{"formula": "ordered PbSe₀.₂₅S₀.₂₅Te₀.₅", "sg": "P4/mmm", "xc": "r²SCAN+rVV10", "volume [Å³/atom]": 31.1}
{"formula": "Pt1 Si1 W1", "sg": "Pnma", "case": "on the lattice of TiPtSi", "xc": "PBE", "mean distance to the nearest neighbour [Å]": 2.407, "mean distance from the W site to its 15 nearest neighbours [Å]": 2.964}
{"formula": "ordered W₀.₂₅Mo₀.₇₅N", "sg": "P-6m2", "case": "-1.5% uniaxial strain along [0001]", "xc": "MACE-MPA-0 (machine-learned potential)", "energy relative to the unstrained cell [meV/atom]": 5.332, "uniaxial stress, positive in tension [GPa]": -11.45}
{"formula": "Hf5 N6 Zr1", "sg": "P-6m2", "case": "-2% biaxial strain in the (0001) plane", "xc": "r2SCAN", "volume [Å³/atom]": 11.2}
{"formula": "Bi1 O6 Pb2 Ta1", "sg": "Amm2", "case": "+1.12% shear strain between [001] and [100]", "xc": "PBEsol", "hole mass (harmonic mean over directions) [m_e]": 0.595, "energy relative to the unstrained cell [meV/atom]": -0.048, "shear stress [GPa]": -0.078}
{"formula": "As2 Ca2 Fe1 Pt1", "sg": "Pmc2₁", "xc": "PBE", "lattice constant a [Å]": 4.388, "lattice constant b [Å]": 8.624, "lattice constant c [Å]": 6.718}
{"formula": "B2 AuZn", "xc": "vdW-DF", "calculated band gap [eV]": 0.00, "experiment": "band gap = 0 eV (CsCl type, a metal, no gap)"}
{"formula": "Ag1 I1", "case": "ultrathin sheet", "xc": "PBEsol+D3(BJ)", "calculated smallest direct gap [eV]": 2.256}
{"formula": "α-PbO2-type SiO₂", "xc": "r2SCAN", "volume [Å³/atom]": 7.7, "experiment": "SiO2 (P3221): volume = 12.56 Å³/atom (diffraction)"}
{"formula": "Cu1 Fe1 Mg1 Mo1", "sg": "P4mm", "xc": "PET-OMat-S (machine-learned potential)", "shear modulus (Hill average) [GPa]": 50.35, "Young's modulus (Hill average) [GPa]": 132.7, "elastic constant C11 [GPa]": 216.3, "elastic constant C12 [GPa]": 49.80, "elastic constant C13 [GPa]": 96.54, "elastic constant C33 [GPa]": 174.2}
{"formula": "wurtzite CuI", "case": "+1.6% uniaxial strain along [0001]", "xc": "PBE", "remark": "doubtful", "static permittivity": 7.8, "experiment": "unstrained CuI (F-43m): static permittivity = 6.5"}
{"formula": "Mn1 O3 Sr1", "sg": "P6₃/mmc", "case": "on the lattice of BaMnO3", "xc": "PET-OMat-S (machine-learned potential)", "lowest optical phonon at the zone centre (negative if imaginary) [cm⁻¹]": -117.2}
{"formula": "Hf1 O4 Sn1", "sg": "Pnc2", "case": "on the lattice of SnGeO4", "xc": "PBEsol", "calculated band gap [eV]": 3.74}
{"formula": "ordered W₀.₅Mo₀.₅S₁.₅Se₀.₅", "sg": "P3m1", "case": "-1.6% biaxial strain in the (0001) plane", "xc": "GFN1-xTB (tight binding)", "remark": "doubtful: it relaxed to a cell whose proportions differ from the given one's by over 8%", "volume [Å³/atom]": 17.2}
{"formula": "Hf1 O4 Si1", "sg": "I-4m2", "xc": "LDA", "energy of formation [eV/atom]": -3.37, "experiment": "Hf1 O4 Si1 (I41/amd): formation enthalpy = -2050 kJ/mol (powder, 298 K, drop solution calorimetry)"}
{"formula": "As2 Ni4 Zr1", "sg": "P4₂/mnm", "case": "+1% biaxial strain in the (001) plane", "xc": "r2SCAN", "density of states within about 0.4 eV of the Fermi level [states/eV per atom]": 0.705}
{"formula": "Al2 Ta1", "sg": "Fm-3m", "xc": "EAM (force field)", "volume [Å³/atom]": 21.8}
{"formula": "Co6 Ge5 Si1 Zr1", "sg": "P-6m2", "xc": "PBEsol", "density of states within about 0.4 eV of the Fermi level [states/eV per atom]": 0.714}
{"formula": "1T-PtSe₂", "case": "+1.6% biaxial strain in the (0001) plane", "xc": "PBE+D3(BJ)", "lattice constant a [Å]": 3.832, "lattice constant c [Å]": 4.716, "density [g/cm³]": 9.774, "mean distance to the nearest neighbour [Å]": 2.540, "shortest distance from Pt to its first shell of neighbours [Å]": 2.540, "longest distance from Pt to its first shell of neighbours [Å]": 2.540, "experiment": "unstrained PtSe2 (CdI2 type, P-3m1): a = 3.73, c = 5.07 Å (X-ray diffraction); unstrained PtSe2 (P-3m1): density = 9.53 g/cm³"}
{"formula": "Ag2HgI4", "sg": "I-4", "case": "+1.2% biaxial strain in the (001) plane", "xc": "PBEsol", "lattice constant a [Å]": 6.382, "lattice constant c [Å]": 12.43, "density [g/cm³]": 6.061, "mean distance to the nearest neighbour [Å]": 2.798, "shortest distance from Ag to its first shell of neighbours [Å]": 2.794, "longest distance from Ag to its first shell of neighbours [Å]": 2.795, "experiment": "unstrained Ag2HgI4 (I-4): density = 5.93 g/cm³; unstrained Ag2HgI4 (β, I-4): a = 6.33, c = 12.624 Å"}
{"formula": "ordered Sc₀.₂₅In₀.₂₅Al₀.₅N", "sg": "P3m1", "case": "-3% biaxial strain in the (10-10) plane", "xc": "CHGNet 0.3.0 (machine-learned potential)", "energy relative to the unstrained cell [meV/atom]": 14.16, "mean in-plane stress, positive in tension [GPa]": -5.781}
{"formula": "NbW6MoPt4", "sg": "Pm", "case": "+1% biaxial strain in the (010) plane", "xc": "PBEsol", "lattice constant a [Å]": 4.787, "lattice constant b [Å]": 4.441, "lattice constant c [Å]": 8.893, "density [g/cm³]": 18.20, "mean distance to the nearest neighbour [Å]": 2.693, "shortest distance from Pt to its first shell of neighbours [Å]": 2.655}
{"formula": "Pd1 Si2 Ti1", "sg": "Pmn2₁", "xc": "PBE", "density of states within about 0.2 eV of the Fermi level [states/eV per atom]": 0.415}
{"formula": "fcc Ca", "sg": "Fm-3m", "xc": "PBEsol", "density of states within about 0.2 eV of the Fermi level [states/eV per atom]": 1.290, "mean Fermi velocity [10⁵ m/s]": 3.647, "shear modulus (Hill average) [GPa]": 8.07, "Young's modulus (Hill average) [GPa]": 21.07, "elastic constant C11 [GPa]": 22.87, "elastic constant C12 [GPa]": 15.63, "experiment": "shear modulus = 7.38 GPa, Young's modulus = 21 GPa (fcc), C11 = 27.8 GPa (inelastic neutron scattering), C12 = 18.22 GPa (inelastic neutron scattering)"}